| compound | symmetry | theory | remark | result | measured |
|---|---|---|---|---|---|
| BaNbF6 | No. 12 | DFT (r2SCAN) | - | absolute value of eQV_zz/h at the niobium nucleus 99.1 MHz; highest Nb NQR frequency 16.0 MHz | - |
| Y2Sc3Ga4 | No. 14 | DFT (r2SCAN) | - | nearest-neighbour Ga–Ga distance 2.57 angstrom; dNN(Sc–Ga) 2.79 angstrom; dNN(Y–Ga) 2.99 angstrom | - |
| CsTbCdCl6 | No. 149 | r2SCAN+rVV10 | 4f levels left out | formation energy relative to the convex hull 49 meV atom⁻¹; mass density 3.31 g cm⁻³ | - |
| Rb3Y3USe8 | R-3m | r2SCAN+rVV10 | - | dNN(U–Se) 2.86 angstrom; dNN(Y–Se) 2.87 angstrom; dNN(Rb–Se) 3.42 angstrom | - |
| CsRb2HTe | No. 123 | r2SCAN+rVV10 | - | Te 5s orbital occupancy per atom 1.8; DOS-weighted average of E − E_VBM over occupied Te 5s states -8.95 eV; Te 5p orbital occupancy per atom 5.3; DOS-weighted average of E − E_VBM over occupied Te 5p states -0.48 eV | - |
| La6Ge2VS14 | No. 143 | r2SCAN shifted to the HSE06 gap | - | ordinary refractive index at 589 nm 2.63; n (E ∥ c, λ = 589 nm) 2.60 | - |
| Li2BaAsH | Cmcm | r2SCAN shifted to the HSE06 gap | - | calculated blueshift of the absorption onset from the bandgap 0.37 eV; photon energy hν at the 10 per micron onset of direct absorption 2.64 eV; direct-transition absorption coefficient α(589 nm) 1.0 per μm; theoretical maximum power conversion efficiency of a 0.5 μm thick solar cell from direct absorption 18.1 % | - |
| Zr6NiSb2 | No. 189 | DFT (r2SCAN) | - | R(450 nm) 48 %; R(550 nm) 52 %; R(633 nm) 50 %; R(650 nm) 50 % | - |
| Fe10O11F9 | P1 | hybrid DFT (HSE06) | - | calculated lowest direct bandgap 1.03 eV | - |
| Au2ZrTe3 | No. 12 | r2SCAN+rVV10 | - | shear modulus 20.3 GPa; E-modulus 53.4 GPa; Poisson's coefficient ν 0.31; mass density 8.87 g cm⁻³; K 45.6 GPa; elastic anisotropy index Aᵁ 0.84 | - |
| MnCmO3 | No. 62 | r2SCAN+U | - | E_f -2.9 eV per atom | - |
| strontium disulfide (SrS2) | No. 71 | hybrid DFT (HSE06) | - | calculated lowest direct bandgap 2.65 eV; calculated SOC-corrected band gap 1.58 eV | SrS2 (C2/c): band gap 2.47 eV (nanostructure, diffuse reflectance) |
| Pd3Zn | No. 139 | DFT (r2SCAN) | - | real dielectric function ε1(633 nm) -11; imaginary part of the dielectric function at 633 nm 20 | - |
| Au2Ge2Bi | No. 139 | DFT (r2SCAN) | - | calculated electronic band gap 0.0 eV | - |
| Cs2KI3 | No. 164 | r2SCAN+rVV10 | - | shear modulus 5.3 GPa; E-modulus 13.8 GPa; Poisson's coefficient ν 0.31; mass density 3.67 g cm⁻³; K 11.9 GPa; elastic anisotropy index Aᵁ 5.4 | - |
| HfCrAs | No. 189 | DFT (r2SCAN) | - | m(Hf) -0.23 μ_B; m(Cr) 2.70 μ_B | - |
| Ta6Nb2Au | C2/m | DFT (r2SCAN) | - | N(EF) with SOC 0.78 per eV per atom | - |
| CsUSe3 | No. 221 | r2SCAN+rVV10 | - | formation energy relative to the convex hull 0.0 meV atom⁻¹; atomization energy per atom 4.46 eV per atom; mass density 6.22 g cm⁻³; ΔEf with SOC -1.494 eV per atom | - |
| Y4Pd2Cu | R-3m | DFT (r2SCAN) | - | average interband dielectric loss factor ε″ over the 800–2500 nm band 41 | - |
| Mg7Ga5 | C2/m | DFT (r2SCAN) | - | hyperbolic spectral bandwidth Δ(ħω) 0.00 eV; average interband dielectric loss factor ε″ over the 800–2500 nm band 95 | - |
| lithium vanadyl silicate (Li2VSiO5) | No. 129 | hybrid DFT (HSE06) | - | calculated electronic band gap 4.0 eV | - |
| CsAgH2 | I-42d | r2SCAN shifted to the HSE06 gap | - | photon energy hν at the 1 per micron onset of direct absorption 3.57 eV; calculated blueshift of the absorption onset from the bandgap 0.03 eV; photon energy hν at the 10 per micron onset of direct absorption 4.07 eV; direct-transition absorption coefficient α(589 nm) 0.00 per μm; theoretical maximum power conversion efficiency of a 0.5 μm thick solar cell from direct absorption 1.0 % | - |
| CaV4O9 | No. 85 | r2SCAN+U | - | magnetic moment per atom 0.0 μB/atom | - |
| YPtGe | No. 44 | DFT (r2SCAN) | - | Y 4d orbital occupancy per atom 2.0; EF-referenced center of mass of the occupied Y 4d partial DOS -2.94 eV; Pt 5d orbital occupancy per atom 9.0; EF-referenced center of mass of the occupied Pt 5d partial DOS -3.75 eV; Ge 4s orbital occupancy per atom 1.4; EF-referenced center of mass of the occupied Ge 4s partial DOS -9.20 eV | - |